* GaSe, sheet, -1% uniaxial strain along a shortest lattice vector: PBE calculated min. direct gap 1.992 eV
* Zn3SeTe2 [Cmc21], +1.5% biaxial strain in the (001) plane: PBE+D3 calculated min. direct gap 1.102 eV
* RbAlO2 [Fd-3m], +0.8% biaxial strain in the (111) plane: PBEsol calculated min. direct gap 3.243 eV
* CdPbSSe [R3m], on the lattice of CdHgSSe: PBEsol calculated min. direct gap 1.467 eV
* CO2 [P6322]: HSE06@PBE calculated min. direct gap 8.153 eV
* ordered Cd0.25Zn0.75O [R3m]: PBEsol (remark: doubtful: the gap is so narrow that the bands may be crossed or inverted) calculated min. direct gap 0.055 eV [observed: Cd0.25Zn0.75O (alloy, P63mc): band gap 2.46 eV (film, near-band-edge luminescence)]
* Na2H3CO4F [P2_1/m], +1% biaxial strain in the (010) plane: HSE06@PBE calculated min. direct gap 7.134 eV
* ScGe2SbTe5 [P3m1], -1.2% biaxial strain in the (0001) plane: HSE06 calculated min. direct gap 0.664 eV
* ZnGeTi2O6 [R3], -3% biaxial strain in the (0001) plane: HSE03 calculated min. direct gap 2.273 eV
* Tl2CdGeTe4 [I-42m]: revPBE calculated min. direct gap 0.523 eV
* Zn4Sn2SiGeO12 [R3], at 10 GPa: HSE06@PBE calculated min. direct gap 3.800 eV
* CaCdMo2O8 [I-4], +0.5% biaxial strain in the (100) plane: PBEsol calculated min. direct gap 2.684 eV
* GeSb2Se4, sheet, +1% uniaxial strain in its plane, at right angles to a shortest lattice vector: HSEsol calculated min. direct gap 0.563 eV
* wurtzite AlAs [P63mc], +1.5% uniaxial strain along [1-100], other dimensions held: GW (G0W0@PBEsol) calculated min. direct gap 2.430 eV [observed: unstrained AlAs (phase not stated): smallest direct gap 3.13 eV (4 K)]
* ZrS2 [P4_2/nmc]: HSE06@PBE calculated min. direct gap 1.980 eV
* GeSc2S4 [I-4m2]: B3PW91 calculated min. direct gap 2.276 eV
* YSc6InN8 [C2/m]: PBE calculated min. direct gap 0.427 eV
* Al3NP2 [P3m1]: TPSS calculated min. direct gap 0.286 eV
* ordered In0.5Al0.5N [Pmc2_1]: r²SCAN+D3(BJ) calculated min. direct gap 1.818 eV [observed: In0.5Al0.5N (alloy, wurtzite, P63mc): optical gap 2.56 eV (film, sputtered on sapphire, degenerate n-type 10^20-10^21 cm-3, Burstein-Moss shifted)]
* pyrochlore In2Ge2O7, +3.6% biaxial strain in the (001) plane, other dimensions held: GLLB-SC calculated min. direct gap 2.325 eV [observed: unstrained In2Ge2O7 (C2/m): band gap 4.43 eV]
* SnGe2SiO8 [Imm2], +3% biaxial strain in the (100) plane: HSE06+D3(BJ) calculated min. direct gap 3.009 eV
* anatase TiO2, -2.25% uniaxial strain along [001], other dimensions held: GW (G0W0@PBEsol) calculated min. direct gap 3.987 eV [observed: unstrained TiO2 (anatase, I41/amd): smallest direct gap 3.5 eV]
* GeSb2Te4, sheet, -1% biaxial strain in its plane: HSE06 calculated min. direct gap 0.770 eV
* CsCu2Cl3 [Cmcm]: HSE06 calculated min. direct gap 3.787 eV [observed: CsCu2Cl3 (Cmcm): optical gap 4.33 eV (film, 90 K, optical absorption)]